[HSE06@PBE] cubic perovskite barium zirconate: calculated minimum vertical band gap = 5.280 eV [measured: smallest direct gap = 5.3 eV (cubic perovskite, Γ-Γ)]
[AM05] Al2 La1 O6 Y1 (#44): calculated minimum vertical band gap = 4.148 eV
[revPBE] MgZnSSe (P3m1), +1% biaxial strain in the (0001) plane: calculated minimum vertical band gap = 1.766 eV
[r2SCAN] HT-lithium cobalt oxide, +1.5% [0001] uniaxial strain: calculated minimum vertical band gap = 1.865 eV
[r²SCAN+rVV10] CdZnS2 (Ima2): calculated minimum vertical band gap = 1.849 eV
[GW (G₀W₀@PBE)] Al2 Ga1 P3 (#156), (0001) biaxial strain, ε = -2.4%: calculated minimum vertical band gap = 3.354 eV
[PBE] zinc-blende cadmium telluride (#216), +1% [001] uniaxial strain: calculated minimum vertical band gap = 0.624 eV [measured: unstrained CdTe (F-43m): band gap = 1.56 eV (bulk)]
[r²SCANh] Hf1 O6 Sr2 Zr1 (#225), P = 10 GPa: calculated minimum vertical band gap = 5.072 eV
[HSE06@PBE] Pb1 Si9 (#82): calculated minimum vertical band gap = 1.656 eV
[PBE] Al1 Nb1 O6 Pb2 (#123): calculated minimum vertical band gap = 0.968 eV
[PBE0@PBE] zinc-blende SiGe, (110) biaxial strain, ε = +0.8%: calculated minimum vertical band gap = 2.947 eV
[PBE] matlockite-type BaFBr (#129): calculated minimum vertical band gap = 4.865 eV [measured: optical gap = 7.6 eV (excitation spectrum threshold)]
[PBE] InGaAl2Sb4 (Pm) (remark: doubtful: the gap is so narrow that the bands may be crossed or inverted): calculated minimum vertical band gap = 0.078 eV
[HSE06@PBE] Ga4 S1 Se2 Te1 (#8), (001) biaxial strain, ε = -1.2%: calculated minimum vertical band gap = 1.270 eV
[GW (G₀W₀@PBE)] cubic cesium lead bromide: calculated minimum vertical band gap = 2.499 eV
[LDA] Mn2P2S3Se3 (Cm), -0.5% biaxial strain in the (001) plane: calculated minimum vertical band gap = 0.671 eV